| formula | space group | method | result | experiment |
|---|---|---|---|---|
| TaNiCo2 | P4/mmm | SOGGA11 | net moment 0.18 μB/atom | - |
| CeInPd2 | Fm-3m | SevenNet-0 (machine-learned potential) | volume 20.6 Å³/atom | CeInPd2 (P63/mmc): volume 21.32 Å³/atom (diffraction) |